When Ag2AuSn2 [P3m1] is calculated with HSE, the electronic density of states near the Fermi level (within about 0.2 eV) is 0.334 states/eV per atom.
We ran MN15-L on the Cu-Zn-Sn compound Cu4ZnSn [#216] and found that its electronic density of states near the Fermi level (within about 0.2 eV) is 0.196 states/eV per atom.
We ran HSE on strontium iridium germanide (SrIrGe2) [#166] and found that its electronic density of states near the Fermi level (within about 0.2 eV) is 0.508 states/eV per atom, its Fermi-surface average of vF is 4.924 10⁵ m/s, its isotropic shear modulus μ (Hill approximation) is 33.17 GPa, its Young's modulus (Voigt–Reuss–Hill average) is 88.15 GPa, its elastic modulus C11 is 182.2 GPa and its elastic modulus C12 is 97.33 GPa.
We ran optB86b-vdW on rocksalt HfN [#225] (+3.6% shear strain between [110] and [001]) and found that its electronic density of states near the Fermi level (within about 0.2 eV) is 0.300 states/eV per atom, its Fermi-surface average of vF is 10.78 10⁵ m/s, its orientationally averaged unscreened plasma frequency is 9.128 eV, its direction-averaged ρλ is 6.708 10⁻¹⁶ Ω m², its strain energy Es is 5.039 meV atom⁻¹ and its shear component of the stress tensor is 3.954 GPa. Measurements on HfN (Fm-3m) find a plasma energy of 8.09 eV (film, 295 K, Drude-Lorentz fit to published optical spectra).